Simulation summary

[r²SCAN] Al1 Ba1 Ge1 [P-6m2]: V/N = 28.5 Å3/atom
[r²SCAN+U] Cr1 O6 Sb1 Zr1 [P42nm]: V/N = 11.5 Å3/atom
[r²SCAN+rVV10] MnFeAl [P63/mmc]: V/N = 13.2 Å3/atom
[r²SCAN] Rh1 Sn2 [I4/mcm]: V/N = 19.8 Å3/atom; vs experimental value: volume 19.37 Å³/atom (diffraction)
[HSE] O15 Sr5 Ti4 Zr1 [R-3m]: V/N = 12.3 Å3/atom
[r²SCAN+D4] H3 N1 [P212121]: V/N = 7.1 Å3/atom
[r²SCAN] Co1 Fe5 [P-3m1]: V/N = 11.6 Å3/atom
[r²SCAN+rVV10] In1 S6 Sc3 [R3]: V/N = 21.2 Å3/atom